{"compound": "monoclinic ordered GeSn0.5Si1.5N4", "space_group": "Cm, #8", "method": "DFT-PBE", "atomic volume [Å³ per atom]": 9.9}
{"compound": "α-Fe", "system": "substitutional Nb dopant, 1 of 32 replaced", "method": "LAK", "remark": "doubtful: it includes the strain energy of another functional's geometry", "substitution energy E_sub [eV]": 0.47}
{"compound": "ferroelectric orthorhombic O2Zr", "method": "DFT-PBEsol", "calculated band-gap energy [eV]": 3.87, "expt.": "O2Zr (phase not stated): band gap = 5.8 eV (gate oxide)"}
{"compound": "monoclinic ordered Hf0.5Zr0.5MoC2", "space_group": "C2/m, #12", "method": "DFT-PBEsol", "closest atom–atom distance [Å]": 2.181}
{"compound": "trigonal Br2KTl(11-20) slab", "space_group": "P-3m1, #164", "system": "film thickness 9.0 Å", "method": "DFT-PBE", "E_vac − E_CBM [eV]": 2.26}
{"compound": "InGaSe2", "space_group": "Pm", "method": "PET-OMat-S+D3(BJ) (machine-learned potential)", "VRH shear modulus G [GPa]": 16.75, "E_Hill [GPa]": 41.97, "ω_max(Γ) of the simulation cell [cm⁻¹]": 259.2, "ΔE_mix vs. R3m InSe and R3m GaSe [meV atom⁻¹]": 10.51}
{"compound": "rhombohedral ordered Sn0.3Ge0.3Si0.4", "space_group": "R3m, #160", "method": "DFT-PBEsol", "E_f [eV per atom]": 0.10}
{"compound": "tetragonal GeNiPd", "space_group": "P4/nmm, #129", "system": "neutral Ni-on-Pd antisite, 24-atom supercell", "method": "PW91", "density of states N(E) averaged over approximately EF ± 0.4 eV [states/eV per atom]": 0.225}
{"compound": "rhombohedral AlO3Y", "space_group": "R32, #155", "system": "neutral vacancy on the Al sublattice, 40-atom supercell", "method": "PBE0", "calculated max. energy gap near EF [eV]": 4.298, "calculated highest occupied to lowest unoccupied eigenvalue gap [eV]": 1.372, "total magnetization of the cell [μ_B]": 3, "largest on-site spin moment [μ_B]": 0.545}
{"compound": "Pb6S5Se", "space_group": "P-3m1", "system": "(10-10) surface, 7.3 Å film", "method": "HSE06@PBE", "calculated band-gap energy [eV]": 1.50}
{"compound": "thortveitite (O7Sc2Si2)", "method": "HSEsol", "calculated band-gap energy [eV]": 6.40}
{"compound": "B4 OZn(10-10) slab", "system": "film thickness 5.6 Å", "method": "DFT-PBE", "E_vac − E_CBM [eV]": 4.50, "expt.": "electron affinity = 4.6 eV ((10-10) face)"}
{"compound": "beta-N4Si3", "space_group": "P6_3/m, #176", "system": "neutral vacancy on the N sublattice (site 2 of 2), 42-atom supercell", "method": "DFT (LDA)", "remark": "doubtful: the moment doesn't fit the electron count, so bands are partly filled on this k-mesh", "total magnetization of the cell [μ_B]": 0.555, "largest on-site spin moment [μ_B]": 0.183}
{"compound": "orthorhombic As2Fe2LiZn(110) slab", "space_group": "Pmma, #51", "system": "film thickness 5.8 Å", "method": "DFT-PBEsol", "remark": "doubtful", "average distance from each atom to its closest neighbor [Å]": 2.367, "vertical distance between the film's topmost and bottommost nuclei [Å]": 5.086, "closest atom–atom distance [Å]": 2.239}
{"compound": "trigonal Se3TaTeW", "space_group": "P3m1, #156", "system": "neutral Te-on-Ta antisite, 24-atom supercell", "method": "rVV10", "remark": "doubtful", "density of states N(E) averaged over approximately EF ± 0.4 eV [states/eV per atom]": 0.283}
{"compound": "orthorhombic Co2MnMoP2", "space_group": "Pmn2_1, #31", "method": "DFT-PBEsol", "E_f [eV per atom]": -0.69}
{"compound": "rhombohedral ordered Hg0.5Zn0.5Te", "space_group": "R3m, #160", "method": "PET-OMAD-S (machine-learned potential)", "E_f [eV per atom]": -0.25}
{"compound": "Ga2AlAs2Sb", "space_group": "I-4m2", "method": "DFT-PBE", "calculated band-gap energy [eV]": 0.17}
{"compound": "orthorhombic BaCa2F6(010) slab", "space_group": "Immm, #71", "system": "film thickness 8.7 Å", "method": "DFT-PBE", "E_vac − E_CBM [eV]": 2.06}
{"compound": "monoclinic C3Ta2V", "space_group": "C2/c, #15", "method": "SevenNet-0 (machine-learned potential)", "atomic volume [Å³ per atom]": 10.6}
{"compound": "B27 SiTi(100) slab", "system": "film thickness 12.9 Å", "method": "PET-MAD-S 1.6 (machine-learned potential)", "surface energy σ [J m⁻²]": 2.66}
{"compound": "trigonal Ge2SeSnTe2", "space_group": "P3m1, #156", "method": "rSCAN", "hole effective mass mh* harmonically averaged over directions [m_0]": 0.066}
{"compound": "trigonal ordered Ge0.25Si0.75", "space_group": "P3m1, #156", "method": "DFT-HSE06", "calculated max. energy gap near EF [eV]": 0.917, "calculated highest occupied to lowest unoccupied eigenvalue gap [eV]": 0.917}
{"compound": "cubic Cd4OS3", "space_group": "Pm-3m, #221", "method": "MACE-MPA-0 (machine-learned potential)", "VRH shear modulus G [GPa]": 31.63, "E_Hill [GPa]": 84.22, "ω_max(Γ) of the simulation cell [cm⁻¹]": 270.1, "Poisson's ratio (Hill)": 0.332, "isotropic aggregate VP [km s⁻¹]": 4.521, "transverse acoustic velocity vT in polycrystalline form [km s⁻¹]": 2.270}